- MgAl₂Se₄ (magnesium aluminum selenide) [I4̄]: r2SCAN+D3(BJ) computed band gap Eg 3.39 eV
- Sn₂ZrS₂Se₄ [P3m1]: rVV10 computed band gap Eg 0.43 eV
- stannite Cu2CdGeSe4 [I-42m], -1.2% biaxial strain in the (001) plane: evGW0@r2SCAN computed band gap Eg 0.45 eV [expt.: unstrained Cu2CdGeSe4 (tetragonal stannite, I-42m): band gap = 1.2 eV (single crystal, 300 K, optical absorption)]
- Ge₃C [R3̄m], +2.4% (0001) biaxial strain: HISS computed band gap Eg 0.00 eV
- Cs₂MgPbSe₄ (cesium magnesium lead selenide) [I4̄2m]: PBEsol computed band gap Eg 1.08 eV
- Co₄N (cobalt nitride) [Pm3̄m], biaxially strained by +2.4% in the (001) plane, cell otherwise fixed: r2SCAN+rVV10 computed band gap Eg 0.00 eV
- intermetallic Li₂AuGa [F4̄3m]: BEEF-vdW computed band gap Eg 0.00 eV
- LaScO₃ (lanthanum scandium oxide) [P6̄m2], keeping the LaYO₃ lattice: DD-r2SCANH+SOC computed band gap Eg 4.07 eV [expt.: unstrained LaScO3 (Pnma): band gap = 6.0 eV (onset of optical conductivity)]
- Ba₂AgSb (barium silver antimonide) [R3m]: HSE06 computed band gap Eg 0.92 eV
- Cu2Ag3 [Immm]: PBEsol computed band gap Eg 0.00 eV
- Sn2GePb5 [Pm], +4.5% biaxial strain in the (001) plane, other dimensions held: r2SCAN computed band gap Eg 0.00 eV
- Hf2H4SeS3 [Cm]: HSEsol computed band gap Eg 1.61 eV
- TiNiGe (titanium nickel germanide) [Pnma], biaxially strained by +1.5% in the (001) plane, cell otherwise fixed: AM05 computed band gap Eg 0.00 eV
- AsOCl [P4/nmm]: HSE06+D3 computed band gap Eg 2.67 eV
- Pb₂Ge₂STe₃ [R3m]: HSE06 computed band gap Eg 1.01 eV
- ilmenite-type NaNbO3 [R-3], -1% biaxial strain in the (0001) plane: HSE06 computed band gap Eg 5.71 eV [expt.: unstrained NaNbO3 (Pbcm): band gap = 3.4 eV (approximate typical value)]